Calculated properties

When B2 CoFe [No. 221] is calculated with revPBE (remark: doubtful: it includes the strain energy of another functional's geometry), the enthalpy of formation is -0.10 eV atom⁻¹.

We ran PET-OMat-S (machine-learned potential) on Rh3Te2 [Cmcm] and found that its cell volume per atom is 18.3 Å3/atom. In experiments on Rh3Te2 (Cmcm), the volume is 17.70 Å³/atom (diffraction).

We ran DFT (PBE) on the ordered NiGe₀.₅Si₀.₅(010) surface [No. 31] (5.4 Å film) and found that its average nearest-neighbor distance is 2.355 Å, its z_max − z_min of the slab's atomic positions is 4.633 Å and its minimum nearest-neighbour distance is 2.295 Å.

We ran PET-OMat-S (machine-learned potential) on CoZn [No. 194] (remark: without LO-TO splitting) and found that its highest optical phonon frequency at Γ is 267 cm⁻¹.